First-principles data

Task: estimate the r2SCAN meta-GGA result for AsS4SeZr4 in Cm.
Answer: mean atomic volume 21.9 Å³/atom

Task: estimate the r2SCAN meta-GGA result for Au2MgSc3 in P4/mmm.
Answer: mean atomic volume 20.6 Å³/atom

Task: estimate the SevenNet-l3i5 (machine-learned potential) result for Co2NiPd3Ti6 in Cmmm.
Answer: mean atomic volume 14.6 Å³/atom

Q: What does PET-OMat-S (machine-learned potential) give for EuRbS2 in R-3m?
A: The mean atomic volume is 29.5 Å³/atom.
As measured, EuRbS2 (R-3m) has a volume of 28.12 Å³/atom (293 K, diffraction).